DFT results

Formula; Space group; System; Functional; Remark; Result; experiment
As4Ba2Be3Co4Mn2Ni4Si3; I4/mmm; -; r2SCAN meta-GGA; -; "D_calc 6.53 g/cm3; energy relative to competing phases 35 meV/atom; cohesive energy per atom 4.50 eV atom⁻¹; density of states at the Fermi level 0.37 per eV per atom"; -
Bi2SiTe5; P-1; -; r2SCAN+rVV10; -; formation energy per atom -0.10 eV atom⁻¹; -
Nb3V2Mn7; R3m; -; r2SCAN meta-GGA; -; bulk modulus 135 GPa; -
PdZrF8; Cm; -; r2SCAN+rVV10; the magnetic order is undecided; "highest magnetic moment on any atom 0.15 Bohr magnetons; saturation magnetization 0.00 T; modulus of the electron spin polarization P(EF) 98 %; magnetic energy difference ΔE = E_other − EFM (lowest-energy other order) 0.0 meV per magnetic atom"; -
CuNi3O6(130); Cmmm; -; r2SCAN meta-GGA; -; surface energy σ 1.70 J m-2; -
Al2Cr3Ti(20-21); P-3m1; -; r2SCAN meta-GGA; -; surface energy σ 2.01 J m-2; -
CrMoRh6(10-11); P-6m2; -; r2SCAN+rVV10; -; surface energy σ 3.13 J m-2; -
FeP3Si2; Imm2; double counting: fixed, bands: pbesol, kelvin: 600; PBEsol+DMFT at 600 K with a fixed double counting, paramagnetic; -; "paramagnetic DMFT band gap 0.0 eV; largest long-lived local moment along one axis in paramagnetic DMFT 1.71 Bohr magnetons; largest equal-time local moment ⟨m_z²⟩^(1/2) from dynamical mean-field theory (DMFT) 2.14 Bohr magnetons"; -
Au2SbI; P-3m1; -; r2SCAN+rVV10; -; formation energy per atom 0.23 eV atom⁻¹; -
Co6Pd2B; P4/mmm; -; r2SCAN meta-GGA; -; formation energy per atom 0.11 eV atom⁻¹; -
Be3HgO4; I-4m2; -; r2SCAN+rVV10; -; computed minimum direct band gap 1.24 eV; -
CoNi; P-3m1; j: 0.0, double counting: fixed, bands: pbesol, kelvin: 600; PBEsol+DMFT at 600 K with J = 0 eV and a fixed double counting, paramagnetic; -; "paramagnetic DMFT band gap 0.0 eV; m*/m_DFT from DMFT 1.77; DMFT Sommerfeld coefficient per mole of formula units 19.1 mJ/(mol K²); largest long-lived local moment along one axis in paramagnetic DMFT 0.25 Bohr magnetons; largest equal-time local moment ⟨m_z²⟩^(1/2) from dynamical mean-field theory (DMFT) 1.33 Bohr magnetons"; -
BCo2Fe; Pnma; -; r2SCAN meta-GGA; -; net magnetic moment μ 1.39 μB per atom; -
FeInMgO4; P21/m; -; r2SCAN+U; -; V/N 11.8 Å³/atom; -
MgSO3·5H2O; P1; -; r2SCAN+rVV10; -; V/N 8.1 Å³/atom; -
Ti2TaO6; C2/m; -; r2SCAN+U; -; "D_calc 6.42 g/cm3; energy relative to competing phases 48 meV/atom"; -
CTi3; P63/mmc; -; r2SCAN meta-GGA; -; "rigidity modulus 75 GPa; Young's modulus of elasticity 189 GPa"; -
AlBiPtSe4; C2/m; -; r2SCAN+rVV10; -; V/N 24.6 Å³/atom; -
FeNa2O7Rh3; P63/mmc; -; r2SCAN+U; the magnetic order is undecided; net magnetic moment μ 0.00 μB per atom; -
N4NaTi3(0001); R-3m; -; r2SCAN meta-GGA; -; vacuum work function 2.63 eV; -
rock-salt CrN; -; no spin; r2SCAN meta-GGA; -; V/N 8.2 Å³/atom; CrN (Fm-3m): volume 8.92 Å³/atom (diffraction)
HfSn3; P2/m; -; r2SCAN meta-GGA; -; formation energy per atom -0.15 eV atom⁻¹; -
HfFe3Ag2As4; P4mm; -; r2SCAN+rVV10; -; formation energy per atom -0.23 eV atom⁻¹; -
Ti2RuO6; P21/c; -; r2SCAN+U; -; formation energy per atom -2.54 eV atom⁻¹; -